Simulation summary

compound; space group; system; theory; remark; result; experiment
B11 ZrAg; P4/nmm; -; derived from r2SCAN, and from the RPA on the lowest face (on RPBE's orbitals, with r2SCAN's relaxation); -; ratio of shear modulus times atomic spacing to surface energy by the RPA 9.1; -
wurtzite-stannite SnHgAg₂S₄; -; Cu in an interstitial position; the study of a defect (r2SCAN+rVV10, against HSE06's band edges); -; "defect's formation energy in mid-gap, under the growth that favours it 0.53 eV; interstitial's formation energy in mid-gap, from its element 0.15 eV"; -
Co7Ni2; P-31m; -; PBEsol; -; volume 10.4 Å³/atom; -
cubic Zr₆ScN₈; #225; hafnium dissolved at low concentration; r2SCAN; -; "heat of solution of Hf -3.56 eV; heat of solution of Hf at saturation -0.48 eV; change of volume by one atom of Hf 2.3 Å³"; -
cubic Ga₅Y₃O₁₂; #230; -; r2SCAN; -; net moment 0.00 μB/atom; -
monoclinic ZnCu₂GeTeS₃(110) slab; #8; against: water; HSE06, as a correction to r2SCAN+rVV10; from the mean of two unlike faces; "ionisation energy by HSE06 5.29 eV; electron affinity by HSE06 4.12 eV"; -
orthorhombic NiMg₅Nd(010) slab; #63; spin-unpolarized; PBEsol; -; work function 3.27 eV; -
SrZn2Sb2; P-3m1; -; HSE06 with spin-orbit coupling; -; calculated band gap 0.12 eV; band gap 0.27 eV (polycrystal, thermal gap from the Seebeck maximum)
tetragonal GaTa₄B(332) slab; #124; -; r2SCAN; -; surface energy 3.04 J/m2; -
tetragonal Au₂Mg₄Ca; #136; -; the RPA on formation and cohesion (on r2SCAN's orbitals); -; "formation energy by the RPA -0.45 eV per atom; cohesive energy by the RPA 2.40 eV per atom"; -
AgAuTeS3; P21/m; -; r2SCANh; -; calculated band gap 0.61 eV; -
orthorhombic ZnBa₃O₄; #62; -; r2SCAN; -; energy of formation -2.43 eV/atom; -
monoclinic ZnBa₂Si₂O₇; #15; -; r2SCAN+rVV10; -; "density-of-states mass of the electrons 0.43 mₑ; density-of-states mass of the holes 4.24 mₑ; electrons' least distance to the next band, among the states near their edge 0.92 eV; electron mass in the lightest direction 0.43 mₑ; electron mass in the heaviest direction 0.45 mₑ; distance from the electrons' edge to the other spin's 0.00 eV"; -
tetragonal Bi₄CdLa₂; #115; -; r2SCAN+rVV10; -; "shear modulus 25 GPa; Young's modulus 65 GPa"; -
rhombohedral ScAuS₂; #166; -; r2SCANh; -; calculated band gap 2.06 eV; -
Zr6Rh7Al16; Fm-3m; -; r2SCAN; the magnetic order is undecided; net moment 0.00 μB/atom; -
monoclinic Sn₃Ca₂O₈; #12; -; G0W0 from r2SCAN; -; calculated excess of the least direct gap over the band gap by G0W0, before the exciton 0.30 eV; -
rhombohedral Pd₃Se₂(101̄4) slab; #155; -; r2SCAN+rVV10; -; surface energy 0.90 J/m2; -
LaNiBN; P4/nmm; (111) surface, no spin; r2SCAN; -; surface energy 1.06 J/m2; -
Pd4S; P-421c; -; r2SCAN+rVV10; -; bulk modulus 169 GPa; -
orthorhombic GaCdAgTe₃(100) slab; #20; -; r2SCAN+rVV10; -; surface energy 0.42 J/m2; -
tetragonal ZnPt₃Hf₂(001) slab; #99; -; r2SCAN; -; surface energy 1.87 J/m2; -
columbite-type V₂MgO₆; -; -; r2SCAN; -; volume 10.1 Å³/atom; V2MgO6 (C2/m): volume 11.28 Å³/atom (diffraction)
hexagonal In₃Pt₂Tb₃(202̄1) slab; #189; -; r2SCAN; -; surface energy 1.13 J/m2; -
triclinic Fe₉O₁₀; #2; -; r2SCAN+U; -; "free energy of adsorbed OH 1.17 eV; overpotential of oxygen evolution 0.15 V; free energy of the step from OH to O 1.38 eV; distance from 1.6 eV of the free energy of the step from OH to O 0.22 eV"; -
monoclinic MoZrO₅; #15; -; HSE06; without LO-TO splitting; top optical phonon 1008 cm-1; -
Y7Cu3Te12; P1; -; r2SCAN; -; bulk modulus 39 GPa; -
CrB-type NbB; -; spin-unpolarized; r2SCAN; -; "density 7.54 g/cm³; cohesive energy 7.16 eV/atom; states at Fermi level 0.233 per eV per atom"; NbB (orthorhombic, Cmcm): density 7.6 g/cm³ (calculated from the unit cell)
tetragonal SnZn₃Cd₄Mg₈S₁₆; #119; -; r2SCANh; -; net moment 0.00 μB/atom; -
orthorhombic SiSe; #53; -; r2SCAN; -; "density 3.19 g/cm³; energy above competing phases 62 meV/atom; cohesive energy 3.93 eV/atom"; -
cubic HgAuPd₂(110) slab; #225; -; r2SCAN; -; surface energy 1.08 J/m2; -
monoclinic Ti₈BePb₇O₂₄; #6; -; B3LYP; -; net moment 0.00 μB/atom; -